Compound  Space group  Case  Method  Remark  Result  expt.
Sc6Ru4FeCo  Pmma, #51  (2,2) superlattice  r2SCAN meta-GGA  doubtful  heat of formation -0.45 eV per atom  -
CuCNSe  P63mc  -  r²SCAN-L  -  effective mass of electrons 0.55 m_e  -
HfPtCo2Ni2  P-4m2, #115  (2,2) superlattice  GGA-PBEsol  -  electronic density of states near the Fermi level (within about 0.4 eV) 1.252 states/eV per atom; electron spin polarization in an energy window around E_F -43.01 %; maximum local spin moment 1.278 μ_B  -
Sc2HfTl  P4/mmm  -  HISS  -  computed VBM–CBM gap 0.00 eV  -
TaMnFe  Imma, #74  -  PET-OMat-S (machine-learned potential)  -  heat of formation -0.23 eV per atom  -
Sr2Ca2NiCo3  Pm  2 + 2 superlattice  GGA-PBEsol  -  electronic density of states near the Fermi level (within about 0.4 eV) 1.049 states/eV per atom; electron spin polarization in an energy window around E_F -41.92 %; maximum local spin moment 0.941 μ_B  -
Ca2MoWO8  I-4  1 + 1 superlattice  HSE06 hybrid DFT  -  computed VBM–CBM gap 5.28 eV  -
Y2CuAgO4  P-6m2, #187  (1,1) superlattice  r2SCAN meta-GGA  -  mean atomic volume 15.9 A^3/atom  -
BaCuSi2  Cmcm, #63  -  DFT-LDA  -  electronic density of states near the Fermi level (within about 0.4 eV) 0.455 states/eV per atom  -
CaFeRuNi3  P6/mmm  2 + 2 superlattice  r2SCAN meta-GGA  -  heat of formation 0.02 eV per atom  -
cubic CaGeO3 perovskite  -  -  DFT-LDA  -  mean atomic volume 10.1 A^3/atom  CaGeO3 (Pnma): volume 10.32 Å³/atom (diffraction)
Fe3Pt4Ni  I4/mmm, #139  -  rVV10  -  magnetization M 1.39 μB/atom  -